Computed values

Compound; Space group; System; Method; Remark; Result; observed
TlI; Cmcm; -; r2SCAN+rVV10; -; "lattice parameter a 4.600 Å; length of lattice vector b 12.87 Å; lattice constant c 5.203 Å; ρ_calc 7.142 g cm⁻³; average nearest-neighbor distance 3.330 Å; average spacing between adjacent layers 6.436 Å"; a = 4.582, b = 12.92, c = 5.251 Å (diffraction, on the paper's own axes), density 7.09 g/cm³ (288 to 298 K)
SiSn; Imm2; neutral Sn-on-Si antisite, 32-atom cell; r2SCAN meta-GGA; -; calculated ε(lowest unoccupied) − ε(highest occupied) 0.179 eV; -
ZnLa2TiO6; R-3; neutral Zn-on-La antisite, 30-atom cell; DFT (PBE); doubtful: the moment doesn't fit the electron count, so bands are partly filled on this k-mesh; "calculated largest gap near EF 2.837 eV; calculated ε(lowest unoccupied) − ε(highest occupied) 0.000 eV"; undoped ZnLa2TiO6 (P21/c): band gap 3.9 eV (powder, diffuse reflectance)
In3Al3P5As; P3m1; Sn-for-In substitution (site 3 of 3), site fraction 1/12; DFT (PBEsol); -; substitution energy 0.89 eV; -